Simulation summary

compound; symmetry; system; theory; lattice constant a [Å]; lattice constant b [Å]; lattice constant c [Å]; density [g/cm³]; mean distance to the nearest neighbour [Å]; shortest distance from K to its first shell of neighbours [Å]; measured
KNbO3; Amm2; +1.2% biaxial strain in the (001) plane; DFT (r2SCAN); 4.013; 5.784; 5.701; 4.517; 2.074; 2.735; "KNbO3 (Amm2): a = 3.971, b = 5.697, c = 5.72 Å (diffraction, on the paper's own axes); unstrained KNbO3 (distorted perovskite, Amm2): density = 4.62 g/cm³"